[r²SCAN+D3] barium manganese arsenide (BaMn2As2) [#139]: a = 4.135 Å, unit cell dimension c = 13.382 Å; vs expt.: a = 4.168, c = 13.468 Å (tetragonal ThCr2Si2-type, 300 K, neutron powder diffraction)